DFT results

* orthorhombic Nb2O6Sr (Pbam, #55): HSE volume 13.3 Å³ per atom; vs experiment: Nb2O6Sr (P21/c): volume = 13.18 Å³/atom (diffraction)
* cubic GeW (P213, #198): SevenNet-l3i5 (machine-learned potential) volume 15.5 Å³ per atom
* tetragonal GeP2Zn (P-4m2, #115): vdW-DF-cx volume 19.9 Å³ per atom; vs experiment: GeP2Zn (I-42d): volume = 20.05 Å³/atom (diffraction)
* tetragonal BrPZn2 (I-42d, #122), -0.5% uniaxial strain along [001]: GGA-PBEsol volume 22.9 Å³ per atom
* rhombohedral CNNaO (R3m, #160): PET-MAD-S 1.6 (machine-learned potential) volume 13.9 Å³ per atom; vs experiment: volume = 13.93 Å³/atom (diffraction)
* orthorhombic CdSe2TeZn2 (Cmc21, #36): r2SCAN+D4 volume 26.1 Å³ per atom
* monoclinic Cl2I4K2Sn (C2/m, #12): r²SCAN volume 37.9 Å³ per atom
* hexagonal TeZn (P63mc, #186), +3% uniaxial strain along [0001]: DFT-LDA volume 27.1 Å³ per atom; vs experiment: unstrained TeZn (P63mc): volume = 27.59 Å³/atom (diffraction)
* tetragonal As2Ga4PSb (I-42m, #121): PET-OMat-S (machine-learned potential) volume 24.4 Å³ per atom
* monoclinic CsI2In (C2/c, #15): r²SCAN volume 52.2 Å³ per atom
* Sc2AgGa (Fm-3m): GGA-PBEsol volume 18.9 Å³ per atom
* rhombohedral Cu3Ni4 (R3, #146): r²SCAN volume 10.9 Å³ per atom
* tetragonal AuIn2Ti (P4/mmm, #123): vdW-DF-cx volume 18.8 Å³ per atom
* monoclinic CaPb2SnTe4 (P2/m, #10), +1.2% uniaxial strain along [001]: WC volume 32.5 Å³ per atom
* Mg2Cd3SSe4 (R3m), -0.75% biaxial strain in the (0001) plane: GGA-PBEsol volume 26.4 Å³ per atom
* rhombohedral As4B4InN (R3m, #160): GGA-PBEsol volume 14.0 Å³ per atom
* cubic Ni5Sc (F-43m, #216), +0.8% biaxial strain in the (111) plane: HSE volume 12.2 Å³ per atom; vs experiment: unstrained Ni5Sc (P6/mmm): volume = 12.34 Å³/atom (diffraction)
* rhombohedral La4Sc (R-3m, #166), at 2 GPa: r2SCAN+D3(BJ)-ATM volume 31.2 Å³ per atom
* rhombohedral AlAs3BiIn3 (R3m, #160): r²SCAN volume 29.3 Å³ per atom
* In2AlGaSe6 (P1): PET-MAD-S 1.6 (machine-learned potential) volume 27.5 Å³ per atom
* monoclinic AgB2CuS2Se2 (C2, #5), +1.6% biaxial strain in the (010) plane: DFT-LDA volume 16.0 Å³ per atom
* trigonal Mg2Pb3Se3Te3Zn (P31m, #157): HSE volume 31.1 Å³ per atom
* orthorhombic Hf3N4V (Pmmm, #47): HSE volume 11.2 Å³ per atom
* Nb3Ir (Pm-3n): AM05 volume 16.8 Å³ per atom; vs experiment: volume = 16.92 Å³/atom (diffraction)